Calculated properties

r2SCAN meta-GGA run on Gd2O3 (P63/mmc) finished: net magnetic moment μ = 2.80 Bohr magnetons per atom
SOGGA run on FeCoNi3 (Cmcm) finished: net magnetic moment μ = 1.26 Bohr magnetons per atom
HSE06 hybrid DFT run on hexagonal VSe (P63/mmc), +2.4% uniaxial strain along [1-100], other dimensions held (remark: not the ground state) finished: net magnetic moment μ = 1.50 Bohr magnetons per atom
r2SCAN meta-GGA run on orthorhombic CrMnSb2O8 (Cmmm), +2.25% shear strain between [010] and [100] finished: net magnetic moment μ = 0.58 Bohr magnetons per atom
mBEEF run on cubic MnAgCuAl (F-43m), +2% biaxial strain in the (001) plane finished: net magnetic moment μ = 0.99 Bohr magnetons per atom
DFT (PBEsol) run on rhombohedral ScMn3S4 (R-3m) finished: net magnetic moment μ = 0.00 Bohr magnetons per atom
mBEEF run on CaCrF6 (R-3m) finished: net magnetic moment μ = 0.25 Bohr magnetons per atom
DFT (PBEsol) run on tetragonal Ru2Ir9Co (P4/mmm), -2.4% biaxial strain in the (001) plane (remark: doubtful) finished: net magnetic moment μ = 0.04 Bohr magnetons per atom
HSE06 hybrid DFT run on cubic CmPd3 (Pm-3m) finished: net magnetic moment μ = 0.00 Bohr magnetons per atom
r2SCAN meta-GGA run on monoclinic Mn2Cu3CoO6 (C2/m) finished: net magnetic moment μ = 0.83 Bohr magnetons per atom
SCAN run on hexagonal Co2B (P63/mmc) finished: net magnetic moment μ = 0.82 Bohr magnetons per atom [experiment: Co2B (I4/mcm): saturation moment per atom 0.5222 μB (single crystal, easy-axis spontaneous magnetization from Arrott-Belov plots)]
r2SCAN meta-GGA run on Pb2CoPO6 (Fm-3m) finished: net magnetic moment μ = 0.40 Bohr magnetons per atom
r2SCAN meta-GGA run on RuFe3Ga4 (P4/mmm) (remark: doubtful: it relaxed to a cell whose proportions differ from the given one's by over 8%) finished: net magnetic moment μ = 0.82 Bohr magnetons per atom
HSE06 hybrid DFT run on CrPtF6 (P-1), spins alternating (001) planes finished: net magnetic moment μ = 0.12 Bohr magnetons per atom
PBEsol+SOC run on NdCuGa3 (I4mm) finished: net magnetic moment μ = 0.67 Bohr magnetons per atom
DFT (PBEsol) run on rhombohedral Ti2VCr2N5 (R3m) (remark: doubtful) finished: net magnetic moment μ = 0.43 Bohr magnetons per atom
DFT (PBEsol) run on monoclinic Ta4ReS10 (Cm), on the lattice of Ta4ReSe10 finished: net magnetic moment μ = 0.00 Bohr magnetons per atom
DFT (PBEsol) run on trigonal RbLiRhF6 (P312) finished: net magnetic moment μ = 0.11 Bohr magnetons per atom
DFT-LDA run on Cs2KVBr6 (Fm-3m), spins alternating (111) planes finished: net magnetic moment μ = 0.00 Bohr magnetons per atom
r2SCAN meta-GGA run on tetragonal ScCu2Co (P4/mmm), on the lattice of ScIr2Co finished: net magnetic moment μ = 0.09 Bohr magnetons per atom
r2SCAN meta-GGA run on CrNi6Sb (P4/mmm), -0.8% uniaxial strain along [110] finished: net magnetic moment μ = 0.35 Bohr magnetons per atom
DFT (PBEsol) run on tetragonal Fe6AlSi (P4/mmm) finished: net magnetic moment μ = 1.64 Bohr magnetons per atom [experiment: Fe3Al0.5Si0.5 (alloy): saturation moment per atom 1.38 μB (10 K, spontaneous magnetisation, vibrating sample magnetometer)]
HSE06+D3(BJ) run on VWS3Se (P3m1) finished: net magnetic moment μ = 0.17 Bohr magnetons per atom
r2SCAN meta-GGA run on Cr3Pt13 (Amm2), on the lattice of Cr3Ir13 finished: net magnetic moment μ = 0.53 Bohr magnetons per atom